r²SCAN gives YSc2Ge [P4/mmm, No. 123] an E_f of -0.6 eV per atom.
r²SCAN gives GdCo2IrB2 [Cmmm] an E_f of -0.5 eV per atom.
r²SCAN gives Mg3NbGa3 [R-3m, No. 166] an E_f of -0.1 eV per atom.
PBE predicts that La2MnGaO6 [I4/m, No. 87] has an E_f of -2.6 eV per atom.
r²SCAN gives 2H-YCuO2 [P63/mmc] an E_f of -2.6 eV per atom.
r²SCAN gives cubic trilithium antimonide an E_f of -0.7 eV per atom.
Measurements on AuPb2 (I4/mcm) find a formation enthalpy of -0.03317 eV/atom (298 K, drop solution calorimetry in liquid lead). PBE gives anyuiite (AuPb2) an E_f of -0.1 eV per atom.
r²SCAN predicts that YbAuAs [P63mc, No. 186] (ISPIN = 1) has an E_f of -1.0 eV per atom.
r2SCAN+U gives FeV3O9 [P6/mcc] an E_f of -2.2 eV per atom.
PBE gives MgTa2Co3Sb3 [P3m1, No. 156] an E_f of -0.3 eV per atom.
PBE predicts that Li4CaBi2 [R-3m, No. 166] has an E_f of -0.7 eV per atom.
r2SCAN+U predicts that LuFe2HfO6 [Pc, No. 7] has an E_f of -2.9 eV per atom.